Q: What does SevenNet-l3i5 (machine-learned potential) give for Ti₃Nb₃Al₂C₄ (space group P3m1)?
A: The bulk modulus is 180 GPa.

Experiment gives HfO2 (P21/c) a volume of 11.53 Å³/atom (diffraction).
Q: What does MACE-MPA-0 (machine-learned potential) give for hafnium oxide (space group Pca2₁)?
A: The volume is 11.2 Å³ per atom.

Q: What does MACE-MPA-0 (machine-learned potential) give for CdSnMgO₃ (space group Pmm2)?
A: The volume is 17.7 Å³ per atom.

As measured, TiS (rhombohedral, high temperature form) has a density of 4.5 g/cm³.
Task: estimate the DFT-PBEsol result for titanium monosulfide (space group Fm-3m).
Answer: density 4.507 g/cm³, mean distance to the nearest neighbour 2.451 Å, lattice constant a 4.902 Å and mean distance from the Ti site to its 6 nearest neighbours 2.451 Å

Task: estimate the SevenNet-l3i5 (machine-learned potential) result for Sc₂InPAs₂ (space group P-6m2).
Answer: energy of formation -0.59 eV per atom

Q: What does MACE-MPA-0 (machine-learned potential) give for MnCoPtNi (space group Pmmm)?
A: The shear modulus (Hill average) is 105.4 GPa, the Young's modulus (Hill average) is 268.6 GPa, the Poisson's ratio (Hill average) is 0.274, the longitudinal speed of sound in a polycrystal is 5.340 km/s, the transverse speed of sound in a polycrystal is 2.980 km/s and the elastic Debye temperature is 421.7 K.

In the lab, OsSb2 (Pnnm) shows a band gap of 0.2 eV.
Q: What does DFT (LDA) give for osmium diantimonide (space group Pnnm)?
A: The calculated band gap is 0.29 eV.

Task: estimate the DFT-PBE result for GeSi₇C₈ (space group R3m) (under uniaxial strain of -1% in the [0001] direction).
Answer: volume 10.6 Å³ per atom